formula; symmetry; case; method; remark; net magnetization [Bohr magnetons per atom]; measured
Fe3RhCo2; P4/mmm; (110) surface, 4.0 Å film; HISS; -; 2.48; -
LaCoNiP2; -; slab model of the (100) surface, roughly 8 Å in thickness, outermost La sites occupied by Gd; DFT (PBEsol); -; 0.72; -
CrCdO6I(11-20) slab; P312; 10.2 Å thick film; DFT (PBEsol); not the ground state; 0.20; -
Co4Ni2Zn2C; P4/mmm; -; r2SCAN meta-GGA; -; 0.47; -
MgMn2F6; R-3; (0001) surface, 10.1 Å film; PBEsol+U+SOC; -; 1.11; -
NpRh2Ge2; I4/mmm; -; DFT-LDA; -; 0.82; -
Sr2RhCuO6; -; slab model of the (100) surface, roughly 10 Å in thickness, outermost O sites occupied by N; HSE06 hybrid DFT; -; 0.30; -
Co2PtNi4(010) slab; Imm2; 3.5 Å thick film; AM05; -; 1.01; -
Fe5Co2Ni5; C2/m; -; DFT (PBEsol); -; 1.61; -
Co2PdNi2(110) slab; I4/mmm; 5.4 Å thick film; HSE06 hybrid DFT; doubtful: the cells may be in different spin or electronic states, so their differences needn't come from the stated change; 1.28; -
V3PO7; -; slab model of the (11-20) surface, slab thickness of about 8 Å, indexed in the ordered cell, V atoms nearest the surface replaced with Mn; r2SCAN meta-GGA; -; 0.73; -
TaCo4Al3; I4/mmm; (100) surface, 4.1 Å film; r2SCAN+rVV10; -; 0.48; -
UNi2As2; P4/nmm; (100) surface, 8.3 Å film; DFT (PBEsol); -; 0.41; -
Ba3HfTiMnO9; P3m1; -; rMS-RPBEl; -; 0.20; -
MnNiCd6; P4/mmm; -; DFT (PBEsol); -; 0.44; -
MnZn6Ga6; C2/m; -; r2SCAN meta-GGA; -; 0.24; -
Cs2IrCl4Br2; I4/mmm; (101) surface, 11.9 Å film; DFT (PBEsol); -; 0.11; -
RePtFe2; C2/m; -; DFT (PBEsol); not the ground state; 0.40; -
Co2Pd3Ni4(110) slab; C2/m; 10.2 Å thick film; DFT-LDA; -; 0.84; -
Rb2LiCrI6; P-3m1; (10-10) surface, 20.5 Å film; DFT-LDA; -; 0.30; -
MnAu3(100) slab; I4/mmm; 4.0 Å thick film; DFT (PBEsol); -; 1.12; -
gamma′-Ni3Al; -; -; vdW-DF2; -; 0.16; saturation moment per atom 0.0575 μB (L12)
ZrCo4P2(001) slab; P42/mnm; 5.2 Å thick film; r2SCAN meta-GGA; -; 0.83; -
CeSb; Fm-3m; (001) surface, 15.7 Å film; DFT (PBEsol); doubtful; 0.25; -
CoAu8(100) slab; I4/mmm; 8.7 Å thick film; DFT (PBEsol); not the ground state; 0.20; -
Fe2Co3(0001) slab; R-3m; 4.0 Å thick film; r2SCAN meta-GGA; -; 2.36; -
BaCo2F6(11-20) slab; P-31m; 5.3 Å thick film; HISS; -; 0.67; -
RuCo4Ni3; Pmm2; -; HSE06 hybrid DFT; -; 1.38; -
Ca2RuRhO6; C2/m; -; BEEF-vdW; -; 0.03; -
CaFeNiAs2; I-4m2; -; PBEsol+SOC; not the ground state; 0.37; CaFeNiAs2 (alloy, I4/mmm): saturation moment per atom 0.04 μB (1.8 K, SQUID magnetization isotherm)
TaCo8(110) slab; I4/mmm; 10.6 Å thick film; HSEsol; -; 1.46; -
TlNiGaF6(11-20) slab; P312; 7.8 Å thick film; r2SCAN+rVV10; -; 0.22; -